Calculated properties

EuCd$_{2}$As$_{2}$ in P-3m1, trigonal; PBEsol; ΔH$_f$: -0.6 eV per atom
ZnBi2O6 in P42/mnm, (001) surface, 9.9 Å film; PBE; surface formation energy: 1.4 J m⁻²
(11-20) ScInO$_3$ surface in R3c, rhombohedral, 8.2 Å film; PBE; valence band maximum below the vacuum level: 6.5 eV
Zn$_2$CdO$_3$ in P3m1, trigonal, neutral vacant Zn site ($\mathrm{Va_{Zn}}$) (site 2 of 2), 24-atom cell; B3LYP (remark: doubtful: the moment doesn't fit the electron count, so bands are partly filled on this k-mesh); theoretical maximum gap around the Fermi energy: 0.616 eV; theoretical gap between the highest occupied and lowest unoccupied levels: 0.000 eV; cell spin magnetic moment: 1 Bohr magnetons; largest local magnetic moment (spin contribution): 0.375 Bohr magnetons
Sr2TiSnO6 in I4/m, (100) surface, 5.6 Å film; PBE; average nearest-neighbor distance: 2.022 Å; z$_{max}$ − z$_{min}$ of the slab's atomic positions: 4.810 Å; smallest interatomic separation: 1.759 Å
VTaSb$_2$O$_{10}$ in Cm, monoclinic; LDA; density ρ: 5.805 g/cm³; average nearest-neighbor distance: 1.857 Å; a: 7.611 Å; b lattice parameter: 7.493 Å; c lattice constant: 6.644 Å; lattice angle β of the conventional cell: 106.4 degrees
ordered Sn$_{0.5}$Si$_{2.5}$N$_4$ in Pm, monoclinic, substitutional O impurity at the N site ($\mathrm{O_{N}}$) (site 6 of 8), 1 in 16; B3LYP (remark: doubtful: the run may have ended in a false, metastable or unconverged electronic or spin state); theoretical maximum gap around the Fermi energy: 2.000 eV; theoretical gap between the highest occupied and lowest unoccupied levels: 0.000 eV; cell spin magnetic moment: 0.500 Bohr magnetons; largest local magnetic moment (spin contribution): 0.096 Bohr magnetons
TiMoN2 in P3m1, neutral Mo vacancy (site 2 of 2), 32-atom cell; r2SCAN; mean radial displacement of the defect's first coordination shell (positive outward): 0.041 Å; maximum change in position of a host atom: 0.152 Å
(11-20) YLaO$_3$ surface in P-3m1, trigonal, 7.6 Å film; PBEsol; valence band maximum below the vacuum level: 4.1 eV
GaCuAsCl in Cc, monoclinic; PBE (remark: doubtful: the gap is so narrow that the bands may be inverted); directional harmonic mean hole mass ⟨1/m$_h$*⟩⁻¹: 0.264 m0
Mg3ZnTeSe3 in Imma; PBEsol; atomic volume: 21 Å³/atom
ZnO in F-43m; PBEsol+D3(BJ); bulk modulus B: 157 GPa [expt.: ZnO (wurtzite, P63mc): bulk modulus 139.4 GPa]
PtSSe in P2$_1$/m, monoclinic, freestanding sheet, 2 layers; LDA; electron affinity χ: 4.9 eV
ThGe2 in Cmmm, Ba substituting for Th, 25% Ba; LAK; DOS near E$_F$ (about ±0.4 eV): 0.403 states/eV per atom
(0001) phenacite-type Ge$_3$N$_4$ surface, 7.8 Å film; HSE06; valence band maximum below the vacuum level: 6.8 eV
α-quartz SiO$_2$; SevenNet-0 (machine-learned potential); atomic volume: 13 Å³/atom [expt.: volume 12.58 Å³/atom (diffraction)]
inverse spinel TiMg$_2$O$_4$ in Imma, orthorhombic, neutral Mg-on-Ti antisite defect ($\mathrm{Mg_{Ti}}$), 28-atom cell; SCAN; theoretical maximum gap around the Fermi energy: 2.749 eV; theoretical gap between the highest occupied and lowest unoccupied levels: 0.000 eV
Al2AsSb in Cm; PBEsol; bulk modulus B: 73 GPa
(110) half-Heusler SnCuMg surface, 6.6 Å film; PBE; surface formation energy: 0.9 J m⁻²
SnPtS2Se2 in P3m1, V substituting for Sn, 1 in 4; MACE-MPA-0+D3(BJ) (machine-learned potential); substitutional energy: -0.6 eV
Sn2S2SeTe in P3m1, Al substituting for Sn (next to 3 S and 3 Se), 1 in 8; r2SCAN+rVV10; DOS near E$_F$ (about ±0.4 eV): 0.216 states/eV per atom
NbSiP in P4/nmm, tetragonal, neutral vacant P site ($\mathrm{Va_{P}}$), 24-atom cell, from the pure elements; r2SCAN (remark: doubtful: it includes the strain energy of another functional's geometry); E$_f$: 2.4 eV
(110) GaLiS$_2$ surface in I-42d, tetragonal, 6.0 Å film; PBE; valence band maximum below the vacuum level: 6.2 eV
Ga$_2$Al$_3$InAs$_6$ in P3m1, trigonal; GFN1-xTB (tight binding); atomic volume: 23 Å³/atom
Ti$_4$N$_4$Cl$_3$Br in Fmm2, orthorhombic; r2SCAN+D3(BJ) (remark: doubtful); directional harmonic mean hole mass ⟨1/m$_h$*⟩⁻¹: 0.353 m0
(11-20) Ni$_2$Y$_2$SiTe surface in R3m, rhombohedral, 8.6 Å film; LDA; surface formation energy: 1.5 J m⁻²
(110) B2 ZrRu surface in Pm-3m, cubic, 11.4 Å film; PBEsol; average nearest-neighbor distance: 2.734 Å; z$_{max}$ − z$_{min}$ of the slab's atomic positions: 9.207 Å; smallest interatomic separation: 2.636 Å
AgW$_3$Ta in Cm, monoclinic; EAM (force field); atomic volume: 17 Å³/atom
NbW2MoSe8 in Pmm2, neutral Mo-on-W antisite (site 1 of 2), 24-atom cell; GFN1-xTB (tight binding); DOS near E$_F$ (about ±0.4 eV): 0.306 states/eV per atom
GeBiSbTe4 in No. 160; rev-vdW-DF2; atomic volume: 32 Å³/atom
(11-20) Al$_2$CS surface in R3m, rhombohedral, 5.2 Å film; PBEsol (remark: doubtful: it includes the strain energy of another functional's geometry); surface formation energy: 1.4 J m⁻²
ferroelectric orthorhombic HfO$_2$; optB86b-vdW; theoretical direct band gap: 4.604 eV [expt.: HfO2 (phase not stated): smallest direct gap 5.9 eV]